{"compound": "Cs2In2Br5", "space_group": "Ima2, orthorhombic", "method": "r2SCAN+rVV10", "volume [Å³/atom]": 40.6}
{"compound": "Cr7Se8", "space_group": "C2/m, monoclinic", "measured": "volume = 18.64 Å³/atom (diffraction)", "method": "r2SCAN meta-GGA", "volume [Å³/atom]": 19.6}
{"compound": "Bi4Ta3O14", "space_group": "C2/c, monoclinic", "measured": "volume = 14.08 Å³/atom (293 K, diffraction)", "method": "r2SCAN meta-GGA", "volume [Å³/atom]": 14.0}
{"compound": "Nb4Ga2N", "space_group": "Pbam", "method": "r2SCAN meta-GGA", "volume [Å³/atom]": 15.7}
{"compound": "Y2H2S", "space_group": "P-3m1, trigonal", "method": "r2SCAN meta-GGA", "volume [Å³/atom]": 15.5}
{"compound": "Ti4FeGe3", "space_group": "I4/mcm, tetragonal", "method": "r2SCAN meta-GGA", "volume [Å³/atom]": 15.2}
{"compound": "Li7CmO6", "space_group": "P1", "method": "r2SCAN meta-GGA", "volume [Å³/atom]": 10.1}
{"compound": "Zr6Zn23", "space_group": "Fm-3m, cubic", "method": "r2SCAN meta-GGA", "volume [Å³/atom]": 15.5}
{"compound": "Sr2YCr3O8", "space_group": "P4/mmm, tetragonal", "method": "r2SCAN+U", "volume [Å³/atom]": 12.1}
{"compound": "CsNa2TlF6", "space_group": "R3", "method": "r2SCAN meta-GGA", "volume [Å³/atom]": 16.9}
{"compound": "MgTiSiO5", "space_group": "Cc", "method": "r2SCAN meta-GGA", "volume [Å³/atom]": 11.1}
{"compound": "Rh2AuIn", "space_group": "P4/mmm, tetragonal", "method": "r2SCAN meta-GGA", "volume [Å³/atom]": 16.0}
{"compound": "BaSrNi4Sn2", "space_group": "P-6m2", "method": "r2SCAN meta-GGA", "volume [Å³/atom]": 22.4}
{"compound": "BaPtAuZn2", "space_group": "I4mm, tetragonal", "method": "r2SCAN meta-GGA", "volume [Å³/atom]": 21.9}
{"compound": "La3Ni4P4O2", "space_group": "I4/mmm, tetragonal", "method": "r2SCAN meta-GGA", "volume [Å³/atom]": 16.3}
{"compound": "TaNbWMo", "space_group": "P4mm", "method": "r2SCAN meta-GGA", "volume [Å³/atom]": 16.7}
{"compound": "Na2Sc2USe6", "space_group": "C2/m, monoclinic", "method": "r2SCAN+rVV10", "volume [Å³/atom]": 25.6}
{"compound": "GdY3Au4", "space_group": "Pm", "method": "r2SCAN meta-GGA", "volume [Å³/atom]": 24.0}
{"compound": "CuCr5Se8", "space_group": "F-43m, cubic", "method": "r2SCAN meta-GGA", "volume [Å³/atom]": 20.6}
{"compound": "Zr3InS", "space_group": "Cmcm, orthorhombic", "method": "r2SCAN meta-GGA", "volume [Å³/atom]": 21.1}
{"compound": "La5Mg2Ru3", "space_group": "I213, cubic", "method": "r2SCAN meta-GGA", "volume [Å³/atom]": 25.5}
{"compound": "HfNb2Mn3", "space_group": "P4/mmm, tetragonal", "method": "r2SCAN meta-GGA", "volume [Å³/atom]": 14.6}
{"compound": "La3Rh2B2N3", "space_group": "I4/mmm, tetragonal", "method": "r2SCAN meta-GGA", "volume [Å³/atom]": 15.0}
{"compound": "Nd2Mn3Sb4S12", "space_group": "P-1, triclinic", "measured": "Nd2Mn3Sb4S12 (C2/m): volume = 22.25 Å³/atom (293 K, diffraction)", "method": "r2SCAN meta-GGA", "volume [Å³/atom]": 22.4}